Computed values

At the PBE0 level, scandium(III) oxide (Sc2O3) [R-3c] shows a calculated largest energy gap near the Fermi level of 6.825 eV and a calculated E_gap (HOMO-LUMO) of 6.825 eV. Experimentally, Sc2O3 (Ia-3) has a band gap of 6.3 eV. At the PBEsol+U level, sodium manganese(III) oxide (NaMnO2) [P-1] shows a calculated largest energy gap near the Fermi level of 2.200 eV and a calculated E_gap (HOMO-LUMO) of 2.200 eV. At the RPBE level, a sheet of boron nitride (BN) shows a calculated largest energy gap near the Fermi level of 4.677 eV and a calculated E_gap (HOMO-LUMO) of 4.677 eV. According to HSEsol, Ga substituting for Cd in CdMgS2 [P3m1] (1 in 9) has a calculated largest energy gap near the Fermi level of 2.223 eV, a calculated E_gap (HOMO-LUMO) of 0.000 eV and a highest spin moment of any atom of 0.132 μB. According to HSE06 hybrid DFT, a neutral S-on-Se antisite in a sheet of Ge2SSe (36-atom cell) has a calculated largest energy gap near the Fermi level of 1.629 eV and a calculated E_gap (HOMO-LUMO) of 1.629 eV. At the r2SCAN meta-GGA level, Al substituting for Si (site 4 of 7) in Ge5Si7 [P3m1] (1 in 21) shows a calculated largest energy gap near the Fermi level of 0.713 eV and a calculated E_gap (HOMO-LUMO) of 0.000 eV. At the DFT (PBEsol) level, Al substituting for Ge (site 2 of 3) in Ge3Si3N8 [Pm] (1 in 6) shows a calculated largest energy gap near the Fermi level of 3.315 eV and a calculated E_gap (HOMO-LUMO) of 0.000 eV. At the HSE06@PBE level, Se(Cl) in α-beryllium dichloride [Ibam] (12.5% Se doping) shows a calculated largest energy gap near the Fermi level of 4.165 eV, a calculated E_gap (HOMO-LUMO) of 2.079 eV, a total spin moment per cell of 1 μB and a highest spin moment of any atom of 0.369 μB. According to DFT (PBE), neutral Mg(Zn) (site 1 of 2) in MgZn2O3 [P3m1] (24-atom supercell under +0.75% (0001) biaxial strain ({111} of the parent cubic lattice)) has a calculated largest energy gap near the Fermi level of 1.411 eV and a calculated E_gap (HOMO-LUMO) of 1.411 eV. As measured, MgZn2O3 (alloy, P63mc) has a band gap of 3.99 eV (film, optical transmission). According to HSE06@PBE, a neutral O vacancy (next to 3 Al and 1 Zn) in ZnCdGaAl3O8 [R3m] (28-atom cell) has a calculated largest energy gap near the Fermi level of 2.438 eV and a calculated E_gap (HOMO-LUMO) of 2.438 eV. According to PBE0@PBE, Mg5ZnO6 [Cmmm] has a calculated largest energy gap near the Fermi level of 5.558 eV and a calculated E_gap (HOMO-LUMO) of 5.558 eV. According to r2SCAN0, MgCd2ZnS4 [Pm] (under -1.2% of biaxial strain in the (001) plane ({10-10} on the underlying hexagonal axes)) has a calculated largest energy gap near the Fermi level of 3.846 eV and a calculated E_gap (HOMO-LUMO) of 3.846 eV. At the HSE06@PBE level, In2AlP2Sb [Imm2] shows a calculated largest energy gap near the Fermi level of 1.006 eV and a calculated E_gap (HOMO-LUMO) of 1.006 eV. At the WC level, neutral In(Ga) in indium gallium zinc oxide (InGaZnO4) [R3m] (28-atom supercell) shows a calculated largest energy gap near the Fermi level of 1.189 eV and a calculated E_gap (HOMO-LUMO) of 1.189 eV. As measured, undoped InGaZnO4 (R-3m) has a band gap of 3.27 eV (powder, optical gap). At the LAK level, Ga(Cd) (site 1 of 3) in CdZnO2 [P3m1] (substitution level 1/9) shows a calculated largest energy gap near the Fermi level of 0.291 eV and a calculated E_gap (HOMO-LUMO) of 0.000 eV. At the DFT (PBEsol) level, MgZnO2 [R-3m] shows a calculated largest energy gap near the Fermi level of 2.549 eV and a calculated E_gap (HOMO-LUMO) of 2.549 eV. Experimentally, Mg0.5Zn0.5O (alloy) has a band gap of 4.5 eV (film).